| Formula | Space group | Method | a-axis length [angstrom] | measured |
|---|---|---|---|---|
| cubic ytterbium hexaboride (YbB6) | Pm-3m | BLYP | 4.150 | a = 4.14 Å (cubic) |
| NaCl-type rubidium iodide | - | r2SCAN | 7.400 | a = 7.34 Å (298 K) |